DFT results

crystal	symmetry	case	functional	remark	result	experimental value
Ta6Al7(10-11) surface	R-3m	4.4 Å thick	EAM (force field)	-	surface formation energy 1.5 J/m²	-
MoRu2(110) surface	C2/m	7.8 Å thick	PBEsol	-	workfunction 4.2 eV	-
Zr2Ag3	I4/mmm	(110) surface, 4.7 Å film	v2-sregTM	-	workfunction 4.0 eV	-
LaSn(001) surface	Cmcm	13.2 Å thick	HSE06	-	workfunction 3.1 eV	-
MnBi2FeO6	R-3	-	r2SCAN	-	formation energy per atom -1.6 eV atom⁻¹	-
B3AlNAsP2	Pm	-	HSE06	-	calculated energy gap 0.8 eV	-
NbCu2(100) surface	I4/mmm	6.8 Å thick	r2SCAN	-	calculated energy gap 0.0 eV	-
MoSSe	P3m1	iodine replacing selenium (site 3 of 3), 1 out of 12	rev-vdW-DF2	-	calculated largest energy gap near the Fermi level 0.333 eV; calculated electronic gap between occupied and empty levels 0.000 eV	MoSSe (Janus 1H monolayer, P3m1): optical gap 1.75 eV (monolayer, 77 K, photoluminescence)
Cs3PtO4	I4/mmm	-	MACE-MPA-0 (machine-learned potential)	-	Hill shear modulus 11.90 GPa; E_VRH 31.87 GPa; C11 65.21 GPa; C12 34.25 GPa; C13 17.45 GPa; C33 42.37 GPa	-
Zr5Si3N	P63/mcm	Ge substituting for Si, 1 in 12	HSE06	-	D(E) averaged from about 0.4 eV below to about 0.4 eV above EF 0.328 states/eV per atom	-
CaBe2N2	I4/mcm	-	HSE06	-	calculated largest energy gap near the Fermi level 3.691 eV; calculated electronic gap between occupied and empty levels 3.691 eV	-
chalcopyrite AgAlTe2	-	tungsten replacing aluminum, 1 out of 8	evGW@r2SCAN	doubtful	calculated largest energy gap near the Fermi level 0.656 eV	undoped AgAlTe2 (chalcopyrite, I-42d): band gap 2.35 eV
Sr2ZrSnO6(010) surface	P2_1/c	8.7 Å thick	HSE06	-	surface formation energy 1.3 J/m²	-
Sr2Hf3S8	C2/m	selenium replacing sulfur (site 2 of 3), 1 out of 16	r2SCAN	-	calculated largest energy gap near the Fermi level 1.960 eV; calculated electronic gap between occupied and empty levels 1.960 eV	-
ordered Cd0.5Zn0.5S	Cm	neutral cadmium vacancy (site 2 of 2), calculated in a cell of 32 atoms	LDA	doubtful: the moment doesn't fit the electron count, so bands are partly filled on this k-mesh	net μ_spin per cell 0.961 Bohr magnetons; largest atomic spin magnetic moment 0.216 Bohr magnetons	-
Y2TeSe	P4mm	(110) surface, 11.6 Å film	WC	-	D(E) averaged from about 0.2 eV below to about 0.2 eV above EF 0.599 states/eV per atom	-
InSn5Ge6Si4	P1	pair in the far arrangement	PBEsol	doubtful: the reference from which the result counts may be unsound	defect–defect interaction energy (negative if attractive) 0.165 eV	-
Ca2NBr(11-20) surface	R-3m	3.7 Å thick	PBEsol	-	surface formation energy 0.6 J/m²	-
Ti4As3	I-43d	silicon replacing arsenic, 1 out of 12	r2SCAN	-	length of lattice vector a 7.659 Å; mean dopant–neighbour distance over the 8 closest atoms 2.623 Å; relative change in mean atomic volume -0.369 %	-
Au5Cu4Ga2	C2/m	-	LDA	-	D(E) averaged from about 0.4 eV below to about 0.4 eV above EF 0.277 states/eV per atom	-
In4Sn4BiSb3	P-43m	-	PET-OMat-S (machine-learned potential)	-	cell volume per atom 34 Å³/atom	-
cubic BAs	F-43m	gold replacing boron, 1 out of 27	r2SCAN	doubtful	net μ_spin per cell 0.296 Bohr magnetons; largest atomic spin magnetic moment 0.032 Bohr magnetons	-
Ag2Cu7Al3(010) surface	Imm2	16.6 Å thick	LDA	doubtful: it includes the strain energy of another functional's geometry	surface formation energy 2.0 J/m²	-
KCd4P3	R-3m	zinc replacing cadmium (3-fold site), 1 out of 16	r2SCAN+D4	-	calculated largest energy gap near the Fermi level 0.458 eV; calculated electronic gap between occupied and empty levels 0.458 eV	-